{"compound": "Mo2NbS3Se3", "space_group": "No. 156", "method": "LDA", "density of electronic states g(E) within roughly 0.2 eV on either side of the Fermi level [states/eV per atom]": 0.293}
{"compound": "huntite-type Fe3LaB4O12", "system": "(0001) in-plane biaxial strain of -0.75%", "method": "PBEsol", "remark": "not the ground state", "maximum local spin moment [μB]": 4.058, "total energy per atom referenced to zero strain [meV per atom]": 1.390, "average in-plane stress (tensile positive) [GPa]": -2.705}
{"compound": "Co3La2", "space_group": "No. 64", "system": "uniaxial [001] strain of +1.6%", "method": "r2SCAN+rVV10", "density of electronic states g(E) within roughly 0.2 eV on either side of the Fermi level [states/eV per atom]": 0.878, "spin polarization around the Fermi energy [%]": -29.03, "maximum local spin moment [μB]": 1.289, "experiment": "unstrained Co3La2 (Cmce): ordered moment 0.35 μB (powder, for Co, neutron diffraction)"}
{"compound": "Ga2NP", "space_group": "No. 156", "method": "PBEsol", "atomic volume [Å³ per atom]": 15.5}
{"compound": "Ag6GeWS8", "space_group": "No. 6", "method": "PBE", "remark": "doubtful: it includes the strain energy of another functional's geometry", "heat of formation [eV/atom]": -0.23}
{"compound": "In2ZnY2Li", "space_group": "No. 187", "method": "PBE", "density of electronic states g(E) within roughly 0.2 eV on either side of the Fermi level [states/eV per atom]": 0.885}
{"compound": "WMoTe4", "space_group": "P-6m2", "method": "PET-OMat-S+D3(BJ) (machine-learned potential)", "atomic volume [Å³ per atom]": 24.3}
{"compound": "B2NP", "space_group": "No. 160", "system": "(0001) in-plane biaxial strain of -1%", "method": "PBE", "atomic volume [Å³ per atom]": 8.7}
{"compound": "TaNiAl2", "space_group": "I4/mmm", "method": "PET-OMat-S (machine-learned potential)", "atomic volume [Å³ per atom]": 14.9}
{"compound": "Rh2O3(II)-type diindium trioxide", "method": "HSE06@PBE", "calculated minimum direct band gap [eV]": 2.159, "experiment": "In2O3 (cubic, Ia-3): band gap 2.8 eV (direct)"}
{"compound": "indium monoarsenide (InAs)", "space_group": "No. 59", "method": "PBE+D3(BJ)", "remark": "doubtful: it includes the strain energy of another functional's geometry", "energy difference ΔE with respect to the zincblende phase [meV per atom]": 179.9}
{"compound": "YScLa2O6", "space_group": "No. 14", "method": "PBEsol", "calculated minimum direct band gap [eV]": 4.206}
{"compound": "GeSb2S4", "system": "sheet", "method": "PBE", "average distance from each atom to its closest neighbor [Å]": 2.661, "thickness d from the bottommost to the topmost atom [Å]": 10.14, "a [Å]": 3.865, "average distance from the S site to the atoms in its nearest-neighbour shell [Å]": 2.815}
{"compound": "cubic perovskite lanthanum cobaltate", "system": "at p = 3 GPa", "method": "WC", "magnetic moment per atom [μ_B/atom]": 0.27, "experiment": "LaCoO3 (phase not stated): saturation moment per atom 0.12 μB (10 K, tensile-strained epitaxial film on LSAT(110), magnetization curve)"}
{"compound": "Cs4SeS4", "space_group": "No. 215", "system": "(111) in-plane biaxial strain of +3%", "method": "AM05", "calculated minimum direct band gap [eV]": 1.584}
{"compound": "Ti3LiO6", "space_group": "No. 164", "method": "LDA", "density of electronic states g(E) within roughly 0.2 eV on either side of the Fermi level [states/eV per atom]": 0.561, "spin polarization around the Fermi energy [%]": 69.76, "maximum local spin moment [μB]": 0.397}